At the MS-B86bl level, HfKBr3 [#194] (remark: doubtful: it includes the strain energy of another functional's geometry) shows a formation energy per atom of -1.18 eV atom⁻¹.

According to r2SCAN+D3(BJ), a two-dimensional (2D) nanosheet of UNI [#129] (1 layer thick) has a formation energy per atom of -1.70 eV atom⁻¹.

According to DFT (PBEsol), BaAu2 [I41/amd] has a formation energy per atom of -0.66 eV atom⁻¹.

At the r2SCAN meta-GGA level, Al2Ru3TaTi4 [#99] shows a formation energy per atom of -0.53 eV atom⁻¹.

At the PET-OMat-S (machine-learned potential) level, Ga3RuZr2 [#194] shows a formation energy per atom of -0.59 eV atom⁻¹.

At the HSE06 hybrid DFT level, Al3AuPt2Zr3 [#189] (remark: doubtful: it includes the strain energy of another functional's geometry) shows a formation energy per atom of -1.01 eV atom⁻¹.

According to BEEF-vdW, Ru2NiCuLa2Ge4 [#21] has a formation energy per atom of -0.55 eV atom⁻¹.

Experiment gives WSrO4 (I41/a) a formation enthalpy of -1639 kJ/mol (298 K, Barin's thermochemical tables). According to HSE06 hybrid DFT, WSrO4 [#13] (remark: doubtful: it includes the strain energy of another functional's geometry) has a formation energy per atom of -2.62 eV atom⁻¹.

At the DFT (PBEsol) level, Ta4Mo5 [Fmmm] shows a formation energy per atom of -0.14 eV atom⁻¹.

At the HSE06 hybrid DFT level, PbCd3S4 [Cm] shows a formation energy per atom of -0.65 eV atom⁻¹.

According to MACE-MPA-0 (machine-learned potential), Pd8Cd7AuBi2 [C2] has a formation energy per atom of -0.26 eV atom⁻¹.

At the DFT (PBEsol) level, Al6B2N2As5P [P1] (remark: doubtful: it relaxed to a cell whose proportions differ from the given one's by over 8%) shows a formation energy per atom of -0.29 eV atom⁻¹.

At the WC level, AlAgY [#189] (remark: doubtful: it includes the strain energy of another functional's geometry) shows a formation energy per atom of -0.46 eV atom⁻¹.

According to AM05, NbRhCoGa [I-4m2] (remark: doubtful: it includes the strain energy of another functional's geometry) has a formation energy per atom of -0.46 eV atom⁻¹.

According to HSE06 hybrid DFT, RuSn [Pm-3m] (remark: doubtful: it includes the strain energy of another functional's geometry) has a formation energy per atom of -0.23 eV atom⁻¹.

At the rMS-RPBEl level, ordered FeSi0.75Ge0.25 [#229] shows a formation energy per atom of -0.35 eV atom⁻¹.

According to r2SCAN meta-GGA, Cu4Ac4O4Se3S [#107] has a formation energy per atom of -2.24 eV atom⁻¹.

At the r2SCAN+D3(BJ)-ATM level, BaAgGa3 [I4mm] shows a formation energy per atom of -0.41 eV atom⁻¹.

According to DFT (PBEsol), Pd3Ni5B4 [#8] has a formation energy per atom of -0.21 eV atom⁻¹.

Measurements on SnCu2S3 (phase not stated) find a formation enthalpy of -263.79 kJ/mol, or -0.45567 eV/atom (298 K, from measured reaction enthalpy plus reference data). At the r2SCAN meta-GGA level, SnCu2S3 [#43] shows a formation energy per atom of -0.44 eV atom⁻¹.

According to r2SCAN meta-GGA, CaLu2O4 [Cmcm] has a formation energy per atom of -3.67 eV atom⁻¹.

According to r2SCAN meta-GGA, K2TeBr4I2 [C2/m] has a formation energy per atom of -1.19 eV atom⁻¹.

At the r2SCAN meta-GGA level, KRuO4 [I41/a] shows a formation energy per atom of -1.22 eV atom⁻¹.

According to HSE06 hybrid DFT, Zn7S4Se3 [#160] has a formation energy per atom of -0.92 eV atom⁻¹.

According to HSE06 hybrid DFT, In2ZnPd3 [#123] (remark: doubtful: it includes the strain energy of another functional's geometry) has a formation energy per atom of -0.70 eV atom⁻¹.

According to rev-vdW-DF2, Al2GaN3 [#9] (remark: doubtful: it includes the strain energy of another functional's geometry) has a formation energy per atom of -1.26 eV atom⁻¹.

According to DFT-LDA, CsRb2Ag3As2 [R-3m] has a formation energy per atom of -0.36 eV atom⁻¹.

At the BLYP level, TiMnSb [Pnma] (remark: doubtful: it includes the strain energy of another functional's geometry) shows a formation energy per atom of -0.12 eV atom⁻¹.

At the DFT-LDA level, Sc4Ge2O [#139] (remark: doubtful: it includes the strain energy of another functional's geometry) shows a formation energy per atom of -1.55 eV atom⁻¹.

According to HSE06 hybrid DFT, SrAu2ZnSn [I-4m2] (remark: doubtful: it includes the strain energy of another functional's geometry) has a formation energy per atom of -0.51 eV atom⁻¹.

At the r2SCAN+D3(BJ) level, Pt4S2Se3Te3 [#6] shows a formation energy per atom of -0.42 eV atom⁻¹.

At the r2SCAN meta-GGA level, Mn4WTi5 [#123] shows a formation energy per atom of -0.02 eV atom⁻¹.